Task: estimate the LDA result for HgZnS2 (P3m1) (on the lattice of HgZnSe2) (remark: without LO-TO splitting).
Answer: highest phonon wavenumber at q = 0 (without LO–TO splitting) 269 cm^-1

Task: estimate the GGA-PBE result for NaCl-type ErS (remark: not the ground state; without LO-TO splitting).
Answer: highest phonon wavenumber at q = 0 (without LO–TO splitting) 242 cm^-1

Q: What does SevenNet-0 (machine-learned potential) give for GaBP₂ (P-4m2, tetragonal) (cell parameters taken from InBP₂) (remark: without LO-TO splitting)?
A: The highest phonon wavenumber at q = 0 (without LO–TO splitting) is 570 cm^-1.

Task: estimate the PBE+D3(BJ) result for AlBNAs (P-6m2) (remark: without LO-TO splitting).
Answer: highest phonon wavenumber at q = 0 (without LO–TO splitting) 947 cm^-1

Q: What does GGA-PBEsol give for Sc₂AlN₃ (P-3m1, trigonal) (+1.6% strain along the [0001] axis, no transverse cell relaxation) (remark: without LO-TO splitting)?
A: The highest phonon wavenumber at q = 0 (without LO–TO splitting) is 686 cm^-1.

Task: estimate the GGA-PBEsol result for HgTe (F-43m) (on the lattice of CdTe) (remark: without LO-TO splitting).
Answer: highest phonon wavenumber at q = 0 (without LO–TO splitting) 115 cm^-1
As measured, HgTe (zinc blende, F-43m) has a highest zone-centre phonon of 116 cm⁻¹ (film, 1.5 K, resonant Raman scattering).

Q: What does MACE-MPA-0 (machine-learned potential) give for AgAl5 (C2/m) (remark: without LO-TO splitting)?
A: The highest phonon wavenumber at q = 0 (without LO–TO splitting) is 258 cm^-1.

Q: What does SevenNet-l3i5 (machine-learned potential) give for AgMnSi (F-43m, cubic) (remark: without LO-TO splitting)?
A: The highest phonon wavenumber at q = 0 (without LO–TO splitting) is 185 cm^-1.

Task: estimate the GGA-PBE result for Mg₃Y₂As₄ (P-43m, cubic) (+1.5% (001) biaxial strain) (remark: without LO-TO splitting).
Answer: highest phonon wavenumber at q = 0 (without LO–TO splitting) 308 cm^-1

Task: estimate the PET-OMat-S (machine-learned potential) result for MnTaNbO₆ (P4₂nm, tetragonal) (remark: without LO-TO splitting).
Answer: highest phonon wavenumber at q = 0 (without LO–TO splitting) 838 cm^-1

Q: What does r²SCAN give for MoSiC₂ (P3m1, trigonal) (uniaxial strain ε = -1.5% along [0001]) (remark: without LO-TO splitting)?
A: The highest phonon wavenumber at q = 0 (without LO–TO splitting) is 795 cm^-1.

Task: estimate the r²SCAN result for GeSi₃ (R-3m, rhombohedral) (remark: without LO-TO splitting).
Answer: highest phonon wavenumber at q = 0 (without LO–TO splitting) 525 cm^-1
In experiments on Si0.75Ge0.25 (diamond-type random alloy, Fd-3m), the highest zone-centre phonon is 502 cm⁻¹ (film, 300 K, Raman scattering).

Task: estimate the r²SCAN result for TaNbC₂ (P4/mmm, tetragonal) (uniaxial strain ε = -0.75% along [110]) (remark: without LO-TO splitting).
Answer: highest phonon wavenumber at q = 0 (without LO–TO splitting) 597 cm^-1

Task: estimate the GGA-PBE result for Re (P6₃/mmc, hexagonal) (uniaxial strain ε = +3% along [0001]) (remark: without LO-TO splitting).
Answer: highest phonon wavenumber at q = 0 (without LO–TO splitting) 153 cm^-1

Q: What does rigid-ion Morse (force field) give for cubic SrTiO3 (Pm-3m) (remark: without LO-TO splitting)?
A: The highest phonon wavenumber at q = 0 (without LO–TO splitting) is 689 cm^-1.
As measured, SrTiO3 (Pm-3m) has a highest zone-centre phonon of 546 cm⁻¹ (cubic perovskite, earlier experimental reports).

Q: What does PET-OMAD-S+D3(BJ) (machine-learned potential) give for CdPbSSe (P3m1, trigonal) (cell parameters taken from CdHgSSe) (remark: without LO-TO splitting)?
A: The highest phonon wavenumber at q = 0 (without LO–TO splitting) is 340 cm^-1.

Task: estimate the LDA result for CdZnSSe (P3m1) (at 4 GPa) (remark: without LO-TO splitting).
Answer: highest phonon wavenumber at q = 0 (without LO–TO splitting) 307 cm^-1

Task: estimate the PET-OMat-S (machine-learned potential) result for GeHf2N4 (Pm) (remark: without LO-TO splitting).
Answer: highest phonon wavenumber at q = 0 (without LO–TO splitting) 859 cm^-1

Task: estimate the r²SCAN result for LiPd2Sn (Fm-3m) (remark: without LO-TO splitting).
Answer: highest phonon wavenumber at q = 0 (without LO–TO splitting) 339 cm^-1

Q: What does MACE-MPA-0 (machine-learned potential) give for WC-type ZrS (remark: without LO-TO splitting)?
A: The highest phonon wavenumber at q = 0 (without LO–TO splitting) is 289 cm^-1.

Task: estimate the MACE-MPA-0 (machine-learned potential) result for GaY2N3 (P3m1) (remark: without LO-TO splitting).
Answer: highest phonon wavenumber at q = 0 (without LO–TO splitting) 547 cm^-1

Q: What does PET-OMat-S (machine-learned potential) give for SnC (R-3m, rhombohedral) (remark: without LO-TO splitting)?
A: The highest phonon wavenumber at q = 0 (without LO–TO splitting) is 805 cm^-1.

Task: estimate the vdW-DF result for graphite (C) (P6₃/mmc, hexagonal) (+2% (0001) biaxial strain) (remark: without LO-TO splitting).
Answer: highest phonon wavenumber at q = 0 (without LO–TO splitting) 1392 cm^-1
Experiment gives unstrained C (graphite, P63/mmc) a highest zone-centre phonon of 1588 cm⁻¹ (E1u infrared-active mode, infrared spectroscopy).

Task: estimate the GGA-PBE result for CaCN₂ (R-3m, rhombohedral) (remark: without LO-TO splitting).
Answer: highest phonon wavenumber at q = 0 (without LO–TO splitting) 2050 cm^-1
As measured, it has a highest zone-centre phonon of 2031 cm⁻¹ (powder, IR absorption).